Q: What does PBEsol, Reuss's bound at 300 K give for cubic intermetallic Ac4Pb3 (I-43d, No. 220)?
A: The Reuss-averaged bulk modulus at 300 K (PBEsol) is 40.5 GPa.

Q: What does isotropic Eliashberg theory in PBEsol give for tetragonal Sr3Ag2O4Cl2 (I4/mmm, No. 139)?
A: The superconducting critical temperature Tc from the isotropic Eliashberg equations is 0.0 K.

Task: estimate the GGA-PBEsol result for trigonal YGaI (yttrium gallium iodide) (P-3m1, No. 164).
Answer: twice the first moment of the Eliashberg function α²F(ω) 55 meV² and ωln 13.7 meV

Q: What does GGA-PBEsol give for tetragonal SrBrCl (P4/nmm, No. 129)?
A: The electronic contribution to the dielectric constant is 3.58, the lowest Γ-point optical vibrational wavenumber is 43 cm^-1, the maximum phonon frequency ω_max at Γ (with NAC) is 243 cm^-1 and the mean wavenumber of the polar vibrational modes is 48 cm^-1.

Q: What does GGA-PBEsol give for tetragonal Pd3Si (palladium silicide) (I4/mcm, No. 140) (wavelength: 633, thickness: 10)?
A: The metric chroma (C*) is 6, the solar absorptance of a flat surface is 39 %, the daylight transmittance at a film thickness of 10 nm is 19 %, the spectral bandwidth of optical hyperbolicity is 0.00 eV, the reflectance difference between polarizations at 633 nm is 1 points and the volume-normalized absorption cross-section of a small spherical particle in water, averaged over λ = 400–700 nm is 14.7 μm² per μm³.

Q: What does r²SCAN+D4 give for trirutile LiNbWO6?
A: The density ρ is 6.25 g cm⁻³ and the formation energy with respect to competing phases is 0 meV per atom.

Q: What does r2SCAN meta-GGA give for cubic intermetallic Tm2NiPd3In2 (Pn-3m, No. 224) (remark: 4f levels left out)?
A: The calculated bandgap is 0.00 eV.

Task: estimate the r²SCAN+rVV10 result for monoclinic Hg2Zn2(SO4)3 (C2, No. 5) (no spin).
Answer: calculated bandgap 3.25 eV

Task: estimate the r²SCAN+rVV10 result for tetragonal Ra2SrBr6 (radium strontium bromide) (I4/mmm, No. 139).
Answer: density ρ 4.97 g cm⁻³, formation energy with respect to competing phases 39 meV per atom and E_coh per atom 4.02 eV/atom

Task: estimate the r²SCAN+rVV10 result for tetragonal YBi2O4I (P4/mmm, No. 123) (remark: without LO-TO splitting).
Answer: highest Γ-point phonon frequency 538 cm^-1

Task: estimate the r²SCAN+rVV10 result for CsTiOF3 (Pmmm).
Answer: ΔHf -3.46 eV/atom

Q: What does r²SCAN+rVV10 give for orthorhombic CaMgTe2 (calcium magnesium telluride) (Pmc21, No. 26)?
A: The density ρ is 3.76 g cm⁻³, the formation energy with respect to competing phases is 153 meV per atom and the E_coh per atom is 3.58 eV/atom.

In experiments on Bi2GeTe4 (R-3m), the volume is 29.61 Å³/atom (diffraction).
Task: estimate the PBE+MBD-FI result for rhombohedral Bi2GeTe4 (R-3m, No. 166) (scheme: MBD-FI, parts: layers).
Answer: V_atom (PBE+MBD-FI) 32.28 Å³/atom and energy cost per unit area to exfoliate a layer in MBD-FI-corrected PBE 17.3 meV Å⁻²

In experiments on Na3Sb (P63/mmc), the band gap is 1.1 eV (hexagonal, n-type photocathode).
Task: estimate the HSE06 hybrid DFT result for hexagonal Na3Sb (P63/mmc).
Answer: calculated direct band gap 1.04 eV

Q: What does HSE06 hybrid DFT give for monoclinic Ba3Au2O6 (barium gold oxide) (C2/m, No. 12)?
A: The calculated direct band gap is 3.35 eV.

Task: estimate the r2SCAN meta-GGA result for orthorhombic intermetallic Hf3Pd4Bi4 (Amm2, No. 38).
Answer: V/N 24.1 Å³/atom

Q: What does a calculation of masses (PBEsol's bands fitted to HSE06's, without spin-orbit coupling) give for Ca2HfS4 (Cmmm) (carriers: electrons)?
A: The minimum vertical separation between the two lowest conduction bands near the CBM (HSE06) is 0.47 eV.

Q: What does r2SCAN meta-GGA give for monoclinic Sr5Mg6Hg4P10 (strontium magnesium mercury phosphide) (C2/m, No. 12)?
A: The density ρ is 4.79 g cm⁻³, the formation energy with respect to competing phases is 32 meV per atom and the E_coh per atom is 3.09 eV/atom.

Task: estimate the GGA-PBEsol result for Be(OH)F (Cc).
Answer: ΔHf -2.35 eV/atom

Task: estimate the r2SCAN meta-GGA result for tetragonal SrLaO2 (strontium lanthanum oxide) (P4/nmm, No. 129).
Answer: V/N 17.1 Å³/atom

Task: estimate the GGA-PBEsol result for tetragonal intermetallic MgSn (P4/mmm, No. 123).
Answer: V/N 23.2 Å³/atom

Q: What does HSE06 hybrid DFT give for tetragonal BeIn2Te4 (beryllium indium telluride) (I-42m, No. 121)?
A: The calculated bandgap is 1.40 eV.

Task: estimate the GGA-PBEsol result for trigonal intermetallic Sr2Cu2Ga (P-3m1, No. 164).
Answer: ωln 9.2 meV and twice the first moment of the Eliashberg function α²F(ω) 43 meV²

Q: What does r²SCAN+rVV10 give for triclinic Lu2AsO4(N3) (P-1, No. 2)?
A: The calculated bandgap is 4.19 eV.